Computed values

| Crystal | Space group | Case | observed | Functional | Remark | Maximum zone-center phonon frequency (no LO-TO splitting) [1/cm] |
|---|---|---|---|---|---|---|
| SnGeSe₄ | C2, No. 5 | -1% uniaxial strain along [100] | - | r²SCAN | without LO-TO splitting | 282 |
| strontium molybdate(VI) (SrMoO₄) | C2/c, No. 15 | - | SrMoO4 (I41/a): highest zone-centre phonon 888 cm⁻¹ (spontaneous Raman) | r²SCAN | doubtful: two programs disagree under PBEsol; without LO-TO splitting | 886 |
| Ca4P2ClBr | P2/m | - | - | PBEsol | without LO-TO splitting | 299 |
| CoPt₂Cu | Pmmm, No. 47 | - | - | HISS | without LO-TO splitting | 224 |
| Ta₃W₂Co | P4/mmm, No. 123 | on the lattice of Ta3W2Mo | - | HSE06 | without LO-TO splitting | 214 |
| TaRhGe | F4̄3m, No. 216 | - | - | LDA | without LO-TO splitting | 245 |
| BaGeS₂ | Pm, No. 6 | - | - | r²SCAN | without LO-TO splitting | 354 |
| Ga₂AlAsSb₂ | I4̄m2, No. 119 | - | - | PBEsol | without LO-TO splitting | 265 |
| Ba₂ZrSnO₆ | Fm3̄m, No. 225 | - | - | r²SCAN | without LO-TO splitting | 776 |
| MgY₂Ag | P4/mmm, No. 123 | - | - | MACE-MPA-0 (machine-learned potential) | without LO-TO splitting | 210 |
| ZrIn₂Ga | I4/mmm, No. 139 | at 1 GPa | - | r²SCAN | without LO-TO splitting | 194 |
| LaMnAsO6 | P312 | - | - | PET-OMat-S (machine-learned potential) | without LO-TO splitting | 680 |
| hcp ruthenium metal | - | -1.5% uniaxial strain along [11-20] | - | PBEsol | without LO-TO splitting | 263 |
| SiSnO₄ | P2₁/c, No. 14 | - | - | PBEsol | without LO-TO splitting | 819 |
| AlScIn₂N₄ | Cmmm, No. 65 | - | - | MACE-MPA-0 (machine-learned potential) | without LO-TO splitting | 595 |
| TiAs2O6F2 | P-3 | - | - | HSE06+D3(BJ) | without LO-TO splitting | 999 |
| PtPd | Pmmn, No. 59 | - | - | PBEsol | without LO-TO splitting | 216 |
| Bi12SnO20 | I23 | -3.6% uniaxial strain along [111] | - | r²SCAN | without LO-TO splitting | 648 |
| Sr₃OS₂ | P3̄m1, No. 164 | - | - | r²SCAN | without LO-TO splitting | 337 |
| Sc3BiSeTe5 | Cm | -1% biaxial strain in the (100) plane | - | r²SCAN+rVV10 | without LO-TO splitting | 264 |
| Ca₂Mn₂Ge₂C | C2/m, No. 12 | - | - | PBEsol | without LO-TO splitting | 628 |
| TiWS2Se2 | Cm | - | - | GFN1-xTB (tight binding) | doubtful: it relaxed to a cell whose proportions differ from the given one's by over 8%; without LO-TO splitting | 392 |
| Ga₃AlPAs₃ | Amm2, No. 38 | -0.75% biaxial strain in the (001) plane | - | PET-OMAD-S+D3(BJ) (machine-learned potential) | without LO-TO splitting | 384 |
| Mg₃CuAg₂ | P4/mmm, No. 123 | - | - | HSE06 | without LO-TO splitting | 249 |
| Ti2S2SeTe | P3m1 | - | - | rVV10 | without LO-TO splitting | 347 |
| Fe₃Ni₄Ga | P4/mmm, No. 123 | - | - | r²SCAN | without LO-TO splitting | 296 |
| Pb₅SnS₄Se₂ | P3̄m1, No. 164 | +2.4% biaxial strain in the (11-20) plane, other dimensions held | - | SevenNet-l3i5 (machine-learned potential) | without LO-TO splitting | 224 |
| Ba₂Sr₃Pd | Immm, No. 71 | -2.4% biaxial strain in the (001) plane | - | PET-OMAD-S (machine-learned potential) | without LO-TO splitting | 155 |
| TaW4 | R-3m | +2% biaxial strain in the (11-20) plane | - | PBEsol | without LO-TO splitting | 201 |
| LuRh3B2 | P6/mmm | - | - | PET-MAD-S 1.6 (machine-learned potential) | without LO-TO splitting | 611 |
| PbB₂GeO₆ | R3̄, No. 148 | on the lattice of CaB2GeO6 | - | B3LYP | without LO-TO splitting | 1308 |
| Hf₄Fe | I4/m, No. 87 | at 6 GPa | - | r²SCAN | without LO-TO splitting | 196 |